Crystal & Space group & Case & Theory & Remark & Computed band gap [eV] & lab value \\
\hline
trigonal In3BP3As & P3m1 & - & LDA+SOC & - & 0.00 & - \\
La2Sc2HfZrPt4 & C222 & +4.5% shear strain between [100] and [001] & HSEsol+SOC & - & 0.00 & - \\
hexagonal LiO & - & uniaxially strained by -0.75% along [1-100] & DD-r2SCANH & - & 6.60 & unstrained LiO (P63/mmc): optical gap 3.0 eV (powder, 295 K, UV/Vis diffuse reflectance) \\
monoclinic C5FeO5 & C2/c & - & N12-SX & - & 4.85 & - \\
cubic Cs2InBiBr6 & Fm-3m & under biaxial strain of -1% in the (001) plane & evGW0@PBEsol & - & 1.39 & - \\
Mn2HfTeO8 & Cmmm & spins ferromagnetic & hybrid DFT (HSE06) & - & 0.00 & - \\
tetragonal URuSn5 & P4/mmm & - & hybrid DFT (HSE06) & - & 0.00 & - \\
monoclinic TiS3 & P2_1/m & - & rev-vdW-DF2 & - & 0.26 & band gap 1.3 eV \\
rhombohedral PbHgSTe & R3m & P = 0.5 GPa & DFT (r2SCAN) & - & 0.00 & - \\
orthorhombic SnC6Si & Amm2 & uniaxially strained by -2% along [010] & r2SCAN+rVV10 & - & 0.00 & - \\
monoclinic InGaAl2BSb5 & Cm & - & B1WC & - & 0.82 & - \\
NbVB6 & Cm & - & SOGGA & - & 0.00 & - \\
Sr2PdPt5Al4 & Cmmm & - & hybrid DFT (HSE06) & - & 0.00 & - \\
triclinic CH7F5N6O2S & P-1 & - & RS-DDH & - & 7.44 & - \\
orthorhombic Fe4PtPdNi2 & Cmmm & - & DFT (LDA) & - & 0.00 & - \\
Sc2InSe & R-3m & +3% uniaxial strain along [11-20] & DFT (r2SCAN) & - & 0.00 & - \\
monoclinic Sn2Sb2O7 & C2/m & - & HLE17 & - & 0.00 & - \\
hexagonal YAuO2 & P6_3/mmc & - & DFT (r2SCAN) & - & 3.08 & - \\
orthorhombic ScAl3N4 & Amm2 & ordered Amm2 structure & DFT (r2SCAN) & - & 3.35 & - \\
LiAgGa2Sn2Se8 & Imm2 & on the lattice of LiAgAl2Sn2Se8 & DFT (PBEsol) & - & 0.16 & - \\
tetragonal BeO & P4_2/mnm & - & DFT (PBEsol) & - & 7.05 & BeO (wurtzite, P63mc): band gap 10.6 eV \\
tetragonal Ni9Al2Si & P4/mmm & P = 4.5 GPa & TM & doubtful: the cell isn't fully relaxed & 0.00 & - \\
rhombohedral Cr2Ni2C & R-3m & - & DFT (r2SCAN) & - & 0.00 & - \\
Ga5AlN3P3 & P3m1 & on the lattice of Ga5AlN3As3 & hybrid DFT (HSE06) & - & 0.00 & - \\